Simulation summary

Bi$_{2}$NiO$_{6}$ (space group P4$_{2}$/mnm) was studied in DFT-HSE06, where its calculated least direct gap equals 0.60 eV.
C$_{24}$H$_{31}$KN$_{4}$O$_{16}$ (space group P$\bar{1}$) was studied in DFT-HSE06, where its calculated least direct gap equals 3.25 eV and its calculated band gap with spin-orbit coupling equals 3.25 eV.
Within DFT-r2SCAN, Rb$_{2}$Cu(CO$_{3}$)$_{2}$ (space group C2/m) is found to have a calculated least direct gap of 1.63 eV.
Sr2CaTeO6 (space group Fm-3m) was studied in DFT-HSE06, where its calculated least direct gap equals 5.32 eV, its calculated band gap with spin-orbit coupling equals 5.32 eV and its calculated least direct gap with spin-orbit coupling equals 5.32 eV. In experiments on Sr2CaTeO6 (monoclinic double perovskite, P21/c), the band gap is 3.75 eV (ceramic, UV-vis diffuse reflectance).
Within r2SCAN+rVV10, Cs$_{3}$PrY$_{2}$Se$_{6}$ (space group C2/m) (remark: 4f levels left out) is found to have a calculated least direct gap of 2.49 eV.
Within r2SCAN+rVV10, C6H4N3Cl (space group P-1) is found to have a calculated least direct gap of 2.99 eV.
Si$_{2}$H$_{6}$S (space group Pbcn) was studied in DFT-HSE06, where its calculated least direct gap equals 5.61 eV and its calculated band gap with spin-orbit coupling equals 5.61 eV.
C$_{6}$H$_{8}$CoO$_{4}$ (space group P2/c) was studied in DFT-HSE06, where its calculated least direct gap equals 5.22 eV.
Within DFT-HSE06, K$_{2}$TeO$_{4}$ (potassium tellurate) (space group Fddd) is found to have a calculated least direct gap of 4.77 eV, a calculated band gap with spin-orbit coupling of 4.71 eV and a calculated least direct gap with spin-orbit coupling of 4.78 eV.
C$_{3}$H$_{6}$BiI$_{2}$NS$_{2}$ (space group C2/c) was studied in DFT-HSE06, where its calculated least direct gap equals 3.44 eV, its calculated band gap with spin-orbit coupling equals 2.53 eV and its calculated least direct gap with spin-orbit coupling equals 2.58 eV.
Within DFT-HSE06, Li$_{2}$(SH)(SeH) (space group Pm) is found to have a calculated least direct gap of 4.15 eV and a calculated band gap with spin-orbit coupling of 4.13 eV.
Within DFT-HSE06, KMnScF$_{6}$ (space group P$\bar{3}$1c) is found to have a calculated least direct gap of 5.71 eV.